DFT results

Ga2CdSiN4 (I-42m, no. 121), at 10 GPa by DFT (PBEsol) => lowest optical phonon frequency at Γ (imaginary shown as negative) 146.5 cm⁻¹
NiLi5 (P-62m, no. 189), on the lattice of Li5Pd by DFT (PBEsol) (remark: without LO-TO splitting) => ω_max(Γ) 425 cm⁻¹
CoPt3Al4 (R3) by HSE06 hybrid DFT => density of states N(E) averaged over approximately EF ± 0.2 eV 0.434 states/eV per atom
MgZn3Te4 (P3m1) by GW (G₀W₀@r²SCAN) => theoretical direct gap Eg,dir 2.570 eV; vs lab value: MgZn3Te4 (alloy, F-43m): band gap = 2.4 eV (UV-vis-NIR transmittance)